## orthorhombic Ga2InPdLa (space group F222)
MACE-MPA-0 (machine-learned potential) results
volume: 21.4 Å³/atom

## cubic barium disilicide, biaxial ε∥ = +2%, (111) plane
MACE-MPA-0 (machine-learned potential) results
remark: without LO-TO splitting
top optical phonon: 298 cm-1
expt.: BaSi2 (orthorhombic, Pnma): highest zone-centre phonon 486 cm⁻¹ (film, Raman microscopy)

## MgZnSnO4 (space group Imma)
PBEsol results
mean electron mass: 0.25 m_e

## orthorhombic AuLaSe2 (space group Pnnm), biaxial ε∥ = -1.5%, (010) plane
r2SCAN results
volume: 28.5 Å³/atom

## rhombohedral InYSTe (space group R3m)
PBEsol results
lowest optical phonon at the zone centre (negative if imaginary): 58.81 cm⁻¹
mean electronic relative permittivity: 11.70
long-wavelength refractive index (mean over directions): 3.420

## trigonal HgMnMg2Te4 (space group P3m1)
PBEsol results
remark: not the ground state
shear modulus (Hill average): 11.51 GPa
Young's modulus (Hill average): 31.46 GPa
elastic constant C11: 56.84 GPa
elastic constant C12: 34.26 GPa
elastic constant C13: 27.80 GPa
elastic constant C33: 60.36 GPa

## 1T-TiS2 (space group P-3m1)
vdW-DF-cx results
volume: 18.5 Å³/atom
expt.: volume 18.96 Å³/atom (diffraction)

## PbSiCSn (space group P3m1)
r2SCAN results
density: 6.792 g/cm³
mean distance to the nearest neighbour: 2.227 Å
lattice constant a: 3.456 Å
lattice constant c: 8.651 Å
mean distance from the Pb site to its 4 nearest neighbours: 3.370 Å

## monoclinic gallium(III) selenide, biaxial ε∥ = +3%, (010) plane
r2SCAN results
static permittivity: 10.8

## tetragonal Zn2PBr (space group I-42d)
r2SCAN+rVV10 results
calculated smallest direct gap: 2.354 eV

## trigonal Pb9Sn2Si (space group P3m1)
optB86b-vdW results
density of states within about 0.4 eV of the Fermi level: 0.258 states/eV per atom

## tetragonal Hg2CdMgSe4 (space group I-42m), uniaxial strain ε = -1.6% along [100]
PBE0 results
calculated band gap: 1.67 eV

## hexagonal GaNi3La2 (space group P-6m2)
r2SCAN results
volume: 20.2 Å³/atom

## monoclinic NaK3Cs2H4F2 (space group C2)
r2SCAN results
volume: 23.4 Å³/atom

## tetragonal CdCs3H5 (space group I4/mcm)
r2SCAN+D4 results
static permittivity: 8.0

## tetragonal CuNa2PS4 (space group I-4)
optB88-vdW results
calculated smallest direct gap: 2.258 eV

## monoclinic ZnSiPSb (space group Cc)
r2SCAN+D3(BJ)-ATM results
calculated smallest direct gap: 1.108 eV

## monoclinic AlAuS2 (space group C2/c), biaxial ε∥ = -1.5%, (001) plane
r2SCAN results
remark: without LO-TO splitting
top optical phonon: 457 cm-1

## orthorhombic HCdOF (space group Pnma)
r2SCAN results
volume: 12.0 Å³/atom

## rock-salt strontium selenide (space group Fm-3m), biaxial ε∥ = -1.2%, (001) plane
DSH results
calculated smallest direct gap: 4.293 eV
expt.: unstrained SrSe (NaCl structure, Fm-3m): smallest direct gap 4.47 eV (2 K, at X)

## orthorhombic AuCs3IBr (space group Imm2)
optPBE-vdW results
calculated band gap: 3.32 eV

## rhombohedral BaS2O6 (space group R3), same cell size and shape as CaS2O6
SCAN+rVV10 results
calculated band gap: 6.25 eV

## monoclinic PbSnAu2Cu2O4 (space group C2)
r2SCAN results
transverse speed of sound in a polycrystal: 1.420 km/s
elastic Debye temperature: 189.3 K

## tetragonal Al2Pd5La (space group I4/mmm)
HSE06 results
energy of formation: -1.08 eV/atom